crystal	symmetry	system	theory	remark	result	experiment
NbTi$_{2}$C$_{3}$	P-3m1, No. 164	(10-10) facet, 13.3-Å-thick slab	DFT (LDA)	-	work function 3.89 eV	-
Ba$_{2}$Au$_{4}$AgGa$_{3}$	P-4m2, No. 115	-	optB88-vdW	-	DOS within ~0.4 eV of E$_{F}$ 0.497 states/eV per atom	-
Fe5Pt2Pd2Ni	P4mm	(110) surface, 5.6 Å film	DFT-HSE06	-	work function 4.62 eV	-
orthorhombic Mo$_{2}$C	-	(110) facet, 7.4-Å-thick slab	DFT-HSE06	-	DOS within ~0.2 eV of E$_{F}$ 0.501 states/eV per atom	-
ordered HfS$_{0.5}$Se$_{1.5}$	P3m1, No. 156	neutral Se vacancy (V$_{\mathrm{Se}}$) (site 2 of 3), 24-atom supercell	revTPSS	doubtful: the moment doesn't fit the electron count, so bands are partly filled on this k-mesh	total spin magnetic moment of the cell 1.556 μ_B; largest atomic spin magnetic moment 0.226 μ_B	-
LaIr2SnGe	Cmme	Co substituting for Ir (5-fold site), 1 in 12	vdW-DF-cx	doubtful: it includes the strain energy of another functional's geometry	energy of substitution 0.41 eV	-
Nb4N5	I4/m	Na substituting for Nb, 6.25% Na	DFT-HSE06	-	DOS within ~0.4 eV of E$_{F}$ 0.113 states/eV per atom	-
Ta2AuAl	I4/mmm	(100) surface, 5.8 Å film	DFT-PBEsol	-	DOS within ~0.2 eV of E$_{F}$ 0.835 states/eV per atom	-
WSTe	Pmma, No. 51	sheet, 1-layer slab	DFT-r2SCAN	-	electron affinity χ 3.66 eV	-
CdZn3Se4	Cm	-	N12-SX	-	computed largest energy gap near the Fermi level 2.127 eV; computed highest occupied to lowest unoccupied eigenvalue gap 2.127 eV	CdZn3Se4 (alloy, F-43m): band gap 2.46 eV (film, 15 K, photoluminescence)
ordered Hg$_{0.25}$Zn$_{0.75}$Te	Pmm2, No. 25	neutral Te interstitial (Te$_{\mathrm{i}}$), pure-element reservoirs, 32-atom supercell	r2SCAN+SOC	doubtful: it includes the strain energy of another functional's geometry	energy of formation 2.38 eV	-
RhPt4	R-3m	(0001) surface, 11.2 Å film	r2SCAN+SOC	-	computed band gap 0.00 eV	-
ferroelectric LiNbO$_{3}$	R3c, No. 161	substitutional Te impurity at the Nb site (Te$_{\mathrm{Nb}}$), 25% Te doping	SCAN	doubtful	total spin magnetic moment of the cell 0.920 μ_B	-
RbSnBi	P6$_{3}$mc, No. 186	neutral Rb vacancy (V$_{\mathrm{Rb}}$), 24-atom supercell	DFT-HSE06	-	computed highest occupied to lowest unoccupied eigenvalue gap 0.000 eV	-
Si2SO3	C2	-	DFT-r2SCAN	-	Debye temperature from elastic wave velocities 478.1 K	-
Zr$_{5}$Te$_{4}$	I4/m, No. 87	substitutional Re impurity at the Zr site (Re$_{\mathrm{Zr}}$) (12-fold site), 1/15 substitution	AM05	-	DOS within ~0.4 eV of E$_{F}$ 0.637 states/eV per atom	-